Rb2CuVS4 [Fddd], on the r2SCAN+rVV10 structure by HSE06 with spin-orbit coupling → calculated bandgap energy 2.32 eV
tetragonal bismuth oxybromide, lattice parameters and atomic positions from r2SCAN+rVV10 by r2SCANh → calculated bandgap energy 3.12 eV [measured: band gap = 2.64 eV (PbFCl type)]
monoclinic K₄GeP₄S₁₂ [C2/c], lattice parameters and atomic positions from r2SCAN+rVV10 by mBJ → calculated bandgap energy 2.92 eV [measured: K4GeP4S12 (monoclinic): band gap = 3.0 eV (single crystal)]
alpha-lithium nitride, r²SCAN-relaxed geometry by DD-r2SCANH → calculated bandgap energy 2.62 eV [measured: band gap = 2.2 eV (300 K)]
orthorhombic bismuth selenoiodide (BiSeI) [Pnma], lattice parameters and atomic positions from r2SCAN+rVV10 by G0W0@r2SCAN → calculated bandgap energy 2.33 eV [measured: band gap = 1.31 eV (single crystal, optical measurement)]
tetragonal lanthanum copper oxytelluride (LaCuOTe) [P4/nmm], r²SCAN-relaxed geometry by hybrid DFT (HSE06) → calculated bandgap energy 2.21 eV [measured: band gap = 2.31 eV (298 K, bulk sample)]
KIn(TeO3)2 [Pnma] by HSEsol → calculated bandgap energy 4.01 eV
RbAuI3 [C2/m] by HSE06, corrected for spin-orbit coupling → calculated bandgap energy 1.41 eV [measured: band gap = 1.11 eV (distorted double perovskite, monoclinic, powder absorption spectroscopy)]
orthorhombic SmCsGeSe₄ [P2₁2₁2₁], lattice parameters and atomic positions from r2SCAN+rVV10 by LC-ωPBE (remark: 4f levels left out) → calculated bandgap energy 7.24 eV [measured: band gap = 2.2 eV (orthorhombic)]
rhodochrosite (manganese carbonate) [R3̄c] by DFT (PBEsol) → calculated bandgap energy 2.10 eV
monoclinic NaSbS2 [C2/c], on the r2SCAN structure by r2SCAN0 → calculated bandgap energy 2.35 eV [measured: band gap = 1.73 eV (monoclinic, powder, 300 K, UV-Vis diffuse reflectance)]
c-zirconia by DFT (r2SCAN) → calculated bandgap energy 3.89 eV [measured: band gap = 5.8 eV (cubic fluorite, indirect)]
tetragonal ZnNa₂Ge₂Se₆ [I4/mcm], lattice parameters and atomic positions from r2SCAN+rVV10 by G0W0@r2SCAN → calculated bandgap energy 2.81 eV [measured: ZnNa2Ge2Se6 (tetragonal): band gap = 2.36 eV]
orthorhombic CdYCsSe₃ [Cmcm], lattice parameters and atomic positions from r2SCAN+rVV10 by DD-r2SCANH with spin-orbit coupling → calculated bandgap energy 3.69 eV [measured: optical gap = 2.54 eV (for light along the 11.1 Å axis, at an unstated temperature, by optical absorption, on a single crystal)]
magnetoplumbite (lead hexaferrite) by r2SCAN0 → calculated bandgap energy 4.24 eV [measured: band gap = 2.3 eV]
colquiriite LiCAF by DFT (r2SCAN) → calculated bandgap energy 8.81 eV [measured: optical gap = 11.07 eV (VUV absorption edge at 112 nm)]